DFT results

Calculations on As1 In3 N1 P1 in No. 156 with PET-OMAD-S (machine-learned potential) yield a modulus of rigidity (Hill average) of 27.59 GPa, an E_VRH of 73.34 GPa, a single-crystal elastic constant C11 of 108.8 GPa, a single-crystal elastic constant C12 of 49.64 GPa, a single-crystal elastic constant C13 of 47.65 GPa and a single-crystal elastic constant C33 of 139.7 GPa.

Calculations on Ge2 Nb1 O6 Zr1 in No. 123 with DFT-PBEsol yield a density of states N(E) averaged over approximately E_F ± 0.2 eV of 0.359 states/eV per atom.

Calculations on Hf1 Se1 Si1 in No. 129 (+1% equibiaxial strain in (001)) with DFT-PBEsol yield an average volume per atom of 17.8 Å³/atom. In the lab, unstrained Hf1 Se1 Si1 (P4/nmm) shows a volume of 18.27 Å³/atom (diffraction).

Calculations on Sr2LaFeO6 (strontium lanthanum iron oxide) in No. 148 with MS2 yield a maximum spin magnetic moment on a single atom of 2.439 μ_B.

Calculations on InSb in I-4m2 (on the lattice of GaSb) with r2SCAN+D3(BJ) yield a density of states N(E) averaged over approximately E_F ± 0.2 eV of 0.321 states/eV per atom and a Fermi velocity averaged over the Fermi surface of 13.72 10⁵ m/s.

Calculations on antifluorite Li2O (under an applied pressure of 8 GPa) with GW (G0W0 from LDA) yield a calculated E_gap of 8.02 eV. When Li2O (Fm-3m) at ambient pressure is measured, the band gap is 8.0 eV.

With rev-vdW-DF2, we obtain for Ga3 Ge1 Sb1 Se7 in No. 156 a formation energy of -0.37 eV atom⁻¹.

With DFT-PBE, we obtain for orthorhombic BaTiO3 (+2.4% equibiaxial strain in (001)) an average volume per atom of 14.0 Å³/atom. As measured, unstrained BaTiO3 (Amm2) has a volume of 12.85 Å³/atom (diffraction).